ReSTe (F-43m), (111) plane strained biaxially by +2% | PET-OMat-S (machine-learned potential) | cell volume per atom 22.4 Å^3/atom; vs expt.: unstrained ReSTe (F-43m): volume 21.19 Å³/atom (diffraction)
InAlP2 (P-4m2) | GFN1-xTB (tight binding) | cell volume per atom 23.8 Å^3/atom
V3NbFe2 (P4/mmm) | PBEsol | cell volume per atom 12.7 Å^3/atom
3R-tantalum disulphide (R3m) | rev-vdW-DF2 | cell volume per atom 19.3 Å^3/atom; vs expt.: TaS2 (Fmm2): volume 35.06 Å³/atom (diffraction)
Zr3TiIn2C2 (P3m1) | SevenNet-l3i5 (machine-learned potential) | cell volume per atom 17.9 Å^3/atom
LuAuSi (P-6m2), +2.25% uniaxial strain along [0001] | r²SCAN | cell volume per atom 19.3 Å^3/atom; vs expt.: unstrained LuAuSi (P-6m2): volume 18.79 Å³/atom (diffraction)
TaPd (R-3m) | r²SCAN | cell volume per atom 16.3 Å^3/atom
Ru2NiCuAl2 (P4mm) | PBEsol | cell volume per atom 12.5 Å^3/atom
CdSn4Se5 (I4/m), (001) plane strained biaxially by -1.5% | PET-OMAD-S (machine-learned potential) | cell volume per atom 24.9 Å^3/atom
GeSiO4 (P-421m), (100) plane strained biaxially by -0.8% | PBEsol | cell volume per atom 8.6 Å^3/atom
Hf2N2Se (P63/mmc) | PBEsol | cell volume per atom 14.7 Å^3/atom
Hg3BeSTe3 (R3m) | MACE-MPA-0 (machine-learned potential) | cell volume per atom 30.8 Å^3/atom
LaSnSbO6 (P-31c) | PBEsol | cell volume per atom 14.2 Å^3/atom
Nb3Ru2Mo2 (R-3m) | r²SCAN | cell volume per atom 15.9 Å^3/atom
Hf2Ti4NiSb (Pm), (100) plane strained biaxially by +1.6% | CHGNet 0.3.0 (machine-learned potential) | cell volume per atom 18.4 Å^3/atom
Sr2ScTaO6 (P4/mmm) | PBEsol | cell volume per atom 13.2 Å^3/atom